GaBN2 [Pmm2], at 4.5 GPa / PBE0@PBE / calculated band gap: 4.48 eV
MoPtNi [Imm2] / MACE-MPA-0 (machine-learned potential) / lowest optical phonon at the zone centre (negative if imaginary): 124.8 cm⁻¹
MgZnIn4O8 [F-43m] / HSE06@PBE / calculated smallest direct gap: 2.934 eV
wurtzite BP / HSE06@PBE / calculated smallest direct gap: 3.595 eV [measured: BP (F-43m): smallest direct gap = 4.25 eV (film, photo- and electroreflectance)]
ScH2F [P4/mmm] / PBEsol / elastic Debye temperature: 514.9 K
WMoIrAg [Pmm2], uniaxial [100] strain of -0.8% / PET-OMat-S (machine-learned potential) / volume: 15.6 Å³ per atom
orthorhombic SnS [Pnma] / PBE0 / calculated band gap: 2.22 eV [measured: band gap = 1.15 eV (orthorhombic layered, 80 K, optical absorption)]
Ba2HfO4 [I4/mmm] / vdW-DF / volume: 17.7 Å³ per atom
Fe2SSe [P-6m2], under 2 GPa / PBEsol / change in volume: -1.075 %
YNi2Si2 [I4/mmm] / PET-MAD-S 1.6 (machine-learned potential) / volume: 14.8 Å³ per atom [measured: volume = 14.97 Å³/atom (diffraction)]
β-GaS [P6_3/mmc], P63/mmc starting geometry / GW (G₀W₀@PBE) / calculated smallest direct gap: 2.781 eV [measured: smallest direct gap = 3.05 eV]
Mg3Zn5S8 [Pm], -2% (100) biaxial strain / r2SCAN / lattice constant a: 6.851 Å / lattice constant b: 3.799 Å / lattice constant c: 12.43 Å / density: 3.370 g/cm³ / mean distance to the nearest neighbour: 2.334 Å / shortest distance from Zn to its first shell of neighbours: 2.309 Å
MnFe3B4 [Pm], +2% (001) biaxial strain / PBEsol / density of states within about 0.2 eV of the Fermi level: 0.621 states/eV per atom / spin polarisation near the Fermi level: -69.66 % / largest spin moment on one atom: 1.581 μB / energy relative to the unstrained cell: 8.904 meV/atom / mean in-plane stress, positive in tension: 8.950 GPa
Li4BaN2 [I41/amd], +1% biaxial strain in the (110) plane / LDA / calculated band gap: 0.72 eV
C [Ia-3], -1.2% (110) biaxial strain / Tersoff (force field) / energy relative to the unstrained cell: 5.071 meV/atom / mean in-plane stress, positive in tension: -12.75 GPa
SrPbSn2O6 [P4/mmm] / PBEsol / lowest optical phonon at the zone centre (negative if imaginary): -90.24 cm⁻¹
SiO2 [P6222], +1% biaxial strain in the (0001) plane / PET-OMat-S (machine-learned potential) / volume: 14.1 Å³ per atom [measured: unstrained SiO2 (P6222): volume = 13.23 Å³/atom (diffraction)]
wurtzite CdS / B3LYP / calculated band gap: 2.35 eV [measured: band gap = 2.5 eV]
ScTaPd2Si2 [R3m] / BLYP / mean electron effective mass: 1.10 electron masses
Au4C3 [R-3m] / PET-OMat-S (machine-learned potential) (remark: doubtful: it relaxed to a cell whose proportions differ from the given one's by over 8%) / volume: 15.6 Å³ per atom
Be3CdS2Te2 [R3m] / PBE / elastic constant C13: 32.22 GPa / elastic constant C33: 132.4 GPa / elastic constant C44: 28.83 GPa
TlTi5S8 [C2/m], -2.4% (001) biaxial strain / r2SCAN / longest distance from S to its first shell of neighbours: 2.510 Å / strain normal to the (001) plane: 2.070 %
CoGe2TeO6 [Fm-3m] / PBE / density of states within about 0.2 eV of the Fermi level: 0.645 states/eV per atom / spin polarisation near the Fermi level: -98.15 % / largest spin moment on one atom: 2.436 μB
Sn5ZrMn4O15 [Cmm2] / PBE+U / net magnetic moment: 0.64 μB per atom
gamma-TiFeH2 [Cmmm] / PBE / density of states within about 0.2 eV of the Fermi level: 0.660 states/eV per atom / spin polarisation near the Fermi level: -8.68 % / largest spin moment on one atom: 0.543 μB
Al2SeS, atomically thin sheet / r2SCAN (remark: without LO-TO splitting) / highest zone-center phonon frequency: 480 cm⁻¹
LuMn4Al8 [I4/mmm] / revPBE / density of states within about 0.4 eV of the Fermi level: 0.705 states/eV per atom
MgZnSnSiO6 [R3] / MACE-MPA-0 (machine-learned potential) / elastic constant C44: 45.55 GPa / Poisson's ratio (Hill average): 0.305 / longitudinal speed of sound in a polycrystal: 6.859 km/s / transverse speed of sound in a polycrystal: 3.629 km/s / elastic Debye temperature: 552.9 K
PbHgS2 [P3m1] / PBEsol / mean electron effective mass: 0.18 electron masses
Al2GeSiO7 [Cm], +0.5% biaxial strain in the (001) plane / rigid-ion Morse (force field) / volume: 10.4 Å³ per atom
Ge3Si [P-4m2] / PET-OMAD-S (machine-learned potential) / formation energy: 0.01 eV per atom
SnPt3Se8, atomically thin sheet / HSE06 / calculated band gap: 1.84 eV